First-principles data

At the r2SCAN+rVV10 level, P_O (6-fold site) in hexagonal Y2O3 (P-3m1) (1/27 substitution) shows a net spin magnetisation per cell of 1 Bohr magnetons and a maximum spin magnetic moment on a single atom of 0.556 Bohr magnetons.

At the AM05 level, the (10-10) surface of Mg4Pd2Ag3 (P-3m1) (slab thickness = 7.8 Å) (remark: doubtful: it includes the strain energy of another functional's geometry) shows an E_surf of 1.4 J m⁻².

According to GGA-PBEsol, Na_In in corundum-type In2O3 (1/16 substitution) has a substitution energy E_sub of 4.2 eV.

At the r²SCAN level, Hf_Mo (site 2 of 2) in Zn3Mo2O9 (P2_1/m) (1/4 substitution) (remark: doubtful) shows a net spin magnetisation per cell of 2 Bohr magnetons.

According to HSEsol, a (110) surface slab of AgBr (thickness t ≈ 14 Å) has an IP of 6.3 eV.

At the HISS level, the (001) surface of Ni3Si4 (C2/m) (slab thickness = 9.0 Å) shows a computed VBM–CBM gap of 0.0 eV.

According to GGA-PBEsol, CsLiZrF6 (P312) has a bulk modulus B of 23 GPa.

According to PBEsol+DMFT, L12 CrPt3 (Pm-3m) has a max. long-lived d moment (PM state) of 3.356 Bohr magnetons and a largest instantaneous d-shell magnetic moment of 3.640 Bohr magnetons.

According to r²SCAN, the (010) surface of Ba2Si (Pnma) (slab thickness = 10.5 Å) has an IP of 2.1 eV.

According to HSE06+D3(BJ), Br_Se (site 4 of 4) in Pt5SSe4Te5 (P3m1) (1/12 substitution) has a DOS near E_F (about ±0.4 eV) of 0.295 states/eV per atom.

According to HSE, v_Pt^0 (site 2 of 4) in SrPt4ZnSb (P-1) (42-atom cell, chemical potentials of the pure elements) (remark: doubtful: it includes the strain energy of another functional's geometry) has a formation energy E_f of 2.4 eV.

At the GGA-PBEsol level, MnFe3Te4 (P-43m) (remark: not the ground state) shows a magnetization M of 0.8 μ_B/atom.

According to GGA-PBEsol, a (10-10) surface slab of SrLaIn (roughly 10 Å in thickness, outermost La sites occupied by Nd) (remark: doubtful) has a DOS near E_F (about ±0.2 eV) of 2.083 states/eV per atom, a spin polarization ratio near the Fermi energy of 48.13 % and a maximum spin magnetic moment on a single atom of 3.740 Bohr magnetons.

At the HSE level, Cd_Zn (site 2 of 2) in MgZn3O4 (Cmmm) (1/12 substitution) shows a computed largest eigenvalue gap in the neighborhood of the Fermi level of 2.839 eV and a computed gap between the highest occupied and lowest unoccupied levels of 2.839 eV. In the lab, MgZn3O4 (alloy, P63mc) shows a band gap of 3.83 eV (film, optical absorption).

At the optPBE-vdW level, Ni_Co in Heusler MnCo2Sn (1/16 substitution) shows a DOS near E_F (about ±0.4 eV) of 0.428 states/eV per atom, a net spin magnetisation per cell of 41.02 Bohr magnetons and a maximum spin magnetic moment on a single atom of 3.195 Bohr magnetons.

According to DFT-LDA, the (11-20) surface of Mo2AlC (R3m) (slab thickness = 9.0 Å) has a work function of 4.4 eV.